Computed values

HSEsol run on Zn5Te4S [R3m] finished: calculated smallest valence-to-conduction band separation at the same k-point = 1.39 eV, calculated band gap in the presence of spin-orbit coupling = 1.09 eV, D_calc = 5.51 g/cm^3, ΔE vs. competing phases = 47 meV/atom
HSE06 hybrid DFT run on LiCuAl2S4 [P21] finished: calculated smallest valence-to-conduction band separation at the same k-point = 3.82 eV
HSE06 hybrid DFT run on ScTa2O5N [P21/c] finished: calculated smallest valence-to-conduction band separation at the same k-point = 3.81 eV, D_calc = 8.61 g/cm^3, ΔE vs. competing phases = 26 meV/atom
HSE06 hybrid DFT run on hexagonal Ca₂O₅Y₂ [P6₃mc] finished: calculated smallest valence-to-conduction band separation at the same k-point = 5.68 eV
HSE06 hybrid DFT run on orthorhombic HfO₃Sr [Pnma] finished: calculated smallest valence-to-conduction band separation at the same k-point = 5.85 eV; vs experiment: HfO3Sr (Pnma): band gap 6.1 eV (film, spectroscopic ellipsometry)
r²SCANh run on β-O₃Te finished: calculated smallest valence-to-conduction band separation at the same k-point = 2.91 eV, calculated band gap in the presence of spin-orbit coupling = 2.91 eV, D_calc = 6.40 g/cm^3, ΔE vs. competing phases = -55 meV/atom; vs experiment: band gap 3.25 eV (VF3-type rhombohedral (phase I, beta-O3Te), powder), density 5.1 g/cm³
r²SCAN+U+rVV10 run on Cr4Ge2O9Cl2 [P321] finished: calculated smallest valence-to-conduction band separation at the same k-point = 3.21 eV
HSE06 hybrid DFT run on alpha-O₂Pt [P3̄m1] finished: calculated smallest valence-to-conduction band separation at the same k-point = 3.51 eV, calculated band gap in the presence of spin-orbit coupling = 2.98 eV; vs experiment: O2Pt (P-3m1): band gap 1.8 eV (nanostructure, quoted from Jin et al.)